First-principles data

## Al₂As₆In₅N (space group #44)
LDA results
remark: doubtful: it includes the strain energy of another functional's geometry
formation energy: -0.19 eV/atom

## Ba₃CrO₆Zn (space group #167)
PBE+U results
largest spin moment on one atom: 2.040 μB

## ordered AgCd₀.₅Mg₀.₅ (space group #25), on the lattice of Ag2CdTl
LDA results
density of states within about 0.2 eV of the Fermi level: 0.381 states/eV per atom

## MoVS4, sheet, -1% uniaxial strain in its plane, at right angles to a shortest lattice vector
r2SCAN results
work function: 6.11 eV

## MgZn2O3 (space group Cmc21), +3% shear strain between [010] and [100]
HSE06@PBE results
calculated band gap: 3.56 eV
lab value: MgZn2O3 (alloy, P63mc): band gap = 3.99 eV (film, optical transmission)

## Al₃Ga₂N₆Y (space group #8)
PBE results
mean distance from the Y site to its 4 nearest neighbours: 2.209 Å

## Si5C3 (space group P-43m), -1.5% biaxial strain in the (001) plane
PBE results
volume: 12.5 Å³/atom

## ordered SnZnSe₁.₅Te₀.₅ (space group #123)
LDA results
volume: 22.9 Å³/atom

## Al₂MgO₆Zr (space group #121), at 5 GPa
PBEsol results
volume: 9.2 Å³/atom

## C₃Si₃Sn₂Ti₂ (space group #160)
rev-vdW-DF2 results
density of states within about 0.2 eV of the Fermi level: 0.591 states/eV per atom
spin polarisation near the Fermi level: 11.69 %
largest spin moment on one atom: 0.378 μB

## MnPb (space group #221)
PBEsol results
calculated band gap: 0.00 eV

## HfN₃TaZr (space group #156)
PET-OMat-S (machine-learned potential) results
volume: 11.5 Å³/atom

## hexagonal diamond Si (space group #194)
GFN1-xTB (tight binding) results
volume: 22.0 Å³/atom
lab value: Si (Fd-3m): volume = 20.02 Å³/atom (diffraction)

## FeMnNiPt (space group #47), +1.5% uniaxial strain along [100]
LDA results
density of states within about 0.2 eV of the Fermi level: 1.319 states/eV per atom
spin polarisation near the Fermi level: -5.94 %
largest spin moment on one atom: 2.936 μB

## CSi (space group #119), -1% biaxial strain in the (001) plane
r2SCAN results
volume: 10.5 Å³/atom
lab value: unstrained CSi (R3m): volume = 10.35 Å³/atom (diffraction)

## double perovskite Ba₂NbO₆Y
SevenNet-l3i5 (machine-learned potential) results
remark: without LO-TO splitting
highest zone-center phonon frequency: 770 cm-1
lab value: highest zone-centre phonon = 806 cm⁻¹ (powder, Raman)

## GeSi5N8 (space group Pm)
PW91 results
calculated smallest direct gap: 4.265 eV

## tetragonal O₃PbTi, -1.6% biaxial strain in the (001) plane
PBEsol results
static dielectric constant: 43.3
lab value: unstrained O3PbTi (P4mm): static permittivity = 200 (ceramic, approximate)

## VAsO5 (space group P-1)
LDA results
remark: doubtful
hole mass (harmonic mean over directions): 7.321 m_e

## FeMn (space group #221), +1.5% uniaxial strain along [111]
WC results
density of states within about 0.2 eV of the Fermi level: 1.138 states/eV per atom
mean Fermi velocity: 3.070 10⁵ m/s
spin polarisation near the Fermi level: 53.10 %
largest spin moment on one atom: 1.634 μB

## Rb3NbO8 (space group I-42m), -1.5% biaxial strain in the (100) plane, other dimensions held
revTPSS results
remark: doubtful
hole mass (harmonic mean over directions): 4.163 m_e

## V2TiC3 (space group P-3m1)
revPBE results
remark: doubtful: it includes the strain energy of another functional's geometry
formation energy: -0.63 eV/atom

## SnCP2H5I3 (space group Amm2)
HSE06@PBE results
calculated smallest direct gap: 1.933 eV

## BaCa₂Sb₂ (space group #36), on the lattice of BaCa2As2
PBE results
calculated smallest direct gap: 0.648 eV